| Crystal | Symmetry | System | Functional | Remark | Heat of formation [eV/atom] | measured |
|---|---|---|---|---|---|---|
| strontium tin ruthenium oxide (Sr2SnRuO6) | I4/m | - | DFT (PBEsol) | - | -2.06 | - |
| Mo3SSe5 | - | sheet | DFT (PBE) | - | -0.72 | - |
| intermetallic RuNiCu2 | P4/mmm | - | DFT-LDA | doubtful: it includes the strain energy of another functional's geometry | 0.32 | - |
| intermetallic CoTi | Pm-3m | - | DFT (PBEsol) | - | -0.41 | formation enthalpy -82.6 kJ/mol (298 K, direct synthesis calorimetry) |